Simulation summary

compound & space group & system & method & remark & result & expt. \\
\hline
ZnBe₂Te₃ & P3m1, trigonal & - & G0W0 with spin-orbit coupling & - & theoretical bandgap energy 2.6 eV & - \\
Na₂MgCrO₄ & Pc, monoclinic & - & r2SCAN+U & - & modulus of elasticity in shear 28 GPa; elastic modulus 74 GPa & - \\
(101)-oriented MgAl₄Te₇ surface & P2₁, monoclinic & - & r²SCAN & perhaps lowered by a distortion & surface energy 0.3 J/m^2 & - \\
CsCu₃O₂ & P-3m1, trigonal & temperature: 300 & Boltzmann equation in r2SCAN+U & - & Tr(κ_ph)/3 at room temperature from the phonon Boltzmann equation at the r2SCAN+U level 1.21 W m⁻¹ K⁻¹; lowest directional κ_L at room temperature (r2SCAN+U, phonon BTE) 0.48 W m⁻¹ K⁻¹; ratio of maximum to minimum directional lattice thermal conductivity at room temperature from the Boltzmann transport equation with r2SCAN+U 3.27; mean relative phonon linewidth at room temperature (BTE, r2SCAN+U) 4.14 %; proportion of κ_lat due to intermode phonon tunnelling at room temperature (Boltzmann transport, r²SCAN+U) 13.10 % & - \\
molybdenum triboride & R-3m, rhombohedral & - & r²SCAN & - & net magnetic moment μ 0.0 μB/atom & - \\
(021)-oriented TiTaO₄ surface & Pmc2₁, orthorhombic & - & GGA-PBEsol & - & surface energy 0.5 J/m^2 & - \\
GaAl4As5 & R3m & - & HSE & - & V/N 23 A^3/atom & - \\
Sr3WO6 & I41/a & no spin & r2SCAN+U & - & ρ_calc 6.29 g/cc & - \\
Sc₃Sb₂S & P-3m1, trigonal & - & r2SCAN+rVV10 & - & bulk modulus B 81 GPa & - \\
NiPtO3 & R3c & (11-20) surface & r²SCAN & - & surface energy 1.8 J/m^2 & - \\
Li₂HgSiSe₄ & I-4, tetragonal & - & r2SCAN+rVV10 & - & modulus of elasticity in shear 15 GPa; elastic modulus 39 GPa & - \\
TiSn₃O₅ & P4mm, tetragonal & - & r²SCAN & - & modulus of elasticity in shear 35 GPa; elastic modulus 86 GPa & - \\
Hf₂TiO₃ & P-62m, hexagonal & - & HSE & - & V/N 12 A^3/atom & - \\
CsTiO(NO3)3 & P21 & - & r2SCAN+rVV10 & - & ρ_calc 2.83 g/cc; decomposition energy ΔE_d (compound minus competing phases) 9 meV/atom; cohesive energy 4.40 eV per atom & - \\
GeOS & I2₁2₁2₁, orthorhombic & - & r²SCAN & - & bulk modulus B 29 GPa & - \\
Cs₂LiCu₅Se₆ & P4₂/nnm, tetragonal & - & r²SCAN & - & minimum plasma energy over polarizations 2.00 eV; principal plasma energy ratio ħω_p,mid/ħω_p,max 1; integrated solar absorptance A_sol of an optically flat surface 64 %; visible light transmission (VLT) at 200 nm film thickness 10 %; plasmonic figure of merit −ε′/ε″ at 555 nm 0.00; 555 nm reflectivity 6 % & - \\
TaSb₃O₈ & P-1, triclinic & gap: G0W0 & the Bethe-Salpeter equation (on r2SCAN's bands, from G0W0's gap) & - & theoretical lowest dipole-allowed excitonic transition energy (using the G_0W_0 gap) 4.21 eV & - \\
Na₃LaB₂S₆ & P2₁/c, monoclinic & - & HSE & - & net magnetic moment μ 0.0 μB/atom & - \\
TlLa2NbMo2O12 & P-1 & - & r²SCAN & - & net magnetic moment μ 0.0 μB/atom & - \\
(02-21)-oriented Ga₃AsS₃ surface & R3m, rhombohedral & - & r2SCAN+rVV10 & may be polar & surface energy 0.8 J/m^2 & - \\
Ba2BiNbO6 & R-3 & (10-11) surface & r²SCAN & - & surface energy 0.7 J/m^2 & - \\
Ca₂Lu₃Zn₂N₅ & I4/mmm, tetragonal & - & r2SCAN, for the best-conducting or the mean polarisation & above a zero of ε1 at 1.49 eV that is too damped to count & ħω_p of the lowest plasmon (most conductive polarisation or polarisation average) 13.83 eV & - \\
ordered Hg₁.₅Cd₀.₅GaSCl₃ & P-1, triclinic & - & HSEsol & - & clamped-ion dielectric permittivity ε(∞) 4.36; lowest optical phonon frequency at Γ 26 cm⁻¹; max. Gamma-point phonon frequency (incl. LO/TO splitting) 404 cm⁻¹ & - \\
tungsten(IV) selenide & R3m, rhombohedral & - & HSE06+D3 & - & V/N 19 A^3/atom & WSe2 (P63/mmc): volume 20.15 Å³/atom (diffraction) \\